First-principles data

Within r2SCAN, HfFe4Al8 [I4/mmm] is found to have a volume scaling exponent of the magnetic moment of 1.72 and a K of 131 GPa.

MnPt [P4/mmm] was studied in r2SCAN, where its volume scaling exponent of the magnetic moment equals 0.46 and its K equals 180 GPa.

Within r2SCAN, rhombohedral CaMg₂Co₉ intermetallic [R3̄m] is found to have a volume scaling exponent of the magnetic moment of 0.48 and a K of 118 GPa.

Within r2SCAN, monoclinic Y₂CrMnSi₂C [Cm] is found to have a volume scaling exponent of the magnetic moment of 1.80 and a K of 104 GPa.

Within r2SCAN+rVV10, rhombohedral Ba₈Pd₃Ag intermetallic [R3̄m] is found to have a volume scaling exponent of the magnetic moment of -1.30 and a K of 12.4 GPa.

Within r2SCAN, Co2CuAl3 [P4/mmm] is found to have a volume scaling exponent of the magnetic moment of 3.19 and a K of 159 GPa.

Within r2SCAN, Heusler Co₂TiAl [Fm3̄m] is found to have a volume scaling exponent of the magnetic moment of 1.97 and a K of 172 GPa.

Within r2SCAN, hexagonal Mn₂Al₅ intermetallic [P6₃/mmc] is found to have a volume scaling exponent of the magnetic moment of 1.47 and a K of 103 GPa.

Within r2SCAN, antiperovskite MgCo₃C is found to have a volume scaling exponent of the magnetic moment of 2.14 and a K of 180 GPa.

Within r2SCAN, Ta4Nb5V [P4/mmm] is found to have a volume scaling exponent of the magnetic moment of 5.09 and a K of 172 GPa.

Within r2SCAN, tetragonal FeOsZn intermetallic [P4/nmm] is found to have a volume scaling exponent of the magnetic moment of 0.62 and a K of 165 GPa.

cubic Ba₂YTiO₆ (barium yttrium titanium oxide) [Fm3̄m] was studied in r2SCAN, where its volume scaling exponent of the magnetic moment equals 0.41 and its K equals 138 GPa.

Within r2SCAN, TiPdAs [P-62m] is found to have a volume scaling exponent of the magnetic moment of 1.49 and a K of 150 GPa.

beta-CoB₄O₇ was studied in r2SCAN+U, where its volume scaling exponent of the magnetic moment equals 0.01 and its K equals 232 GPa.

orthorhombic Fe₂Pt₃ intermetallic [Fdd2] was studied in r2SCAN, where its volume scaling exponent of the magnetic moment equals 0.39 and its K equals 216 GPa.

Within r2SCAN, TiFeRuGa [I-4m2] is found to have a volume scaling exponent of the magnetic moment of 2.96 and a K of 178 GPa.

tetragonal LaCo₂GeSi [I4mm] was studied in r2SCAN, where its volume scaling exponent of the magnetic moment equals 2.56 and its K equals 106 GPa.

Within r2SCAN, tetragonal Mn₂CoRu intermetallic [P4/mmm] is found to have a volume scaling exponent of the magnetic moment of 0.81 and a K of 194 GPa.

BaPrMn2O6 [P4/mmm] was studied in r2SCAN+U (remark: 4f moments left out), where its volume scaling exponent of the magnetic moment equals 0.48 and its K equals 177 GPa.

Within r2SCAN, cubic MnCu₄Sn intermetallic [F4̄3m] is found to have a volume scaling exponent of the magnetic moment of 0.27 and a K of 126 GPa.

cubic Ce₆Mg₂₃P (cerium magnesium phosphide) [Fm3̄m] was studied in r2SCAN, where its volume scaling exponent of the magnetic moment equals 0.20 and its K equals 39.9 GPa.

Within r2SCAN, orthorhombic V₆Ge₅ (vanadium germanide) [Ibam] is found to have a volume scaling exponent of the magnetic moment of 5.05 and a K of 122 GPa.

Within r2SCAN, tetragonal Sr₂La₄Mg₂RuO₁₂ [I4/mmm] is found to have a volume scaling exponent of the magnetic moment of 0.12 and a K of 151 GPa.

hexagonal MnCrN₂ (manganese chromium nitride) [P6₃/mmc] was studied in r2SCAN, where its volume scaling exponent of the magnetic moment equals 1.47 and its K equals 204 GPa.

Within r2SCAN, B20 MnSi [P213] is found to have a volume scaling exponent of the magnetic moment of 0.93 and a K of 187 GPa. Measurements on it find a bulk modulus of 164 GPa.

Within r2SCAN, monoclinic Sr₈ZnSn₂ intermetallic [C2/m] is found to have a volume scaling exponent of the magnetic moment of 0.05 and a K of 19.1 GPa.

Within r2SCAN, Ba5Si2Te [I4/mcm] is found to have a volume scaling exponent of the magnetic moment of -7.13 and a K of 22.5 GPa.

Within r2SCAN, tetragonal Y₂Ni₄ZnGa₃ intermetallic [P4̄m2] is found to have a volume scaling exponent of the magnetic moment of 4.61 and a K of 117 GPa.

Within r2SCAN, Ta2MoCo [P4/mmm] is found to have a volume scaling exponent of the magnetic moment of 1.48 and a K of 221 GPa.

trigonal Ti₃PO₂ [P3̄m1] was studied in r2SCAN, where its volume scaling exponent of the magnetic moment equals 4.83 and its K equals 163 GPa.

hexagonal VS₂ (vanadium sulfide) [P6₃mc] was studied in r2SCAN+rVV10, where its volume scaling exponent of the magnetic moment equals 0.46 and its K equals 33.5 GPa.

Within r2SCAN, trigonal CaGaTeO₆ [P3̄1c] is found to have a volume scaling exponent of the magnetic moment of 0.09 and a K of 96.3 GPa.